| Compound | Symmetry | Method | Calculated bandgap energy [eV] | measured |
|---|---|---|---|---|
| O8Ti3Zn2 | P6_3mc | HSE06 | 4.12 | - |
| CrBr3 (chromium(III) bromide) | C2/m | HSE06 | 2.92 | CrBr3 (R-3): optical gap 1.48 eV (1.6 K, photoluminescence) |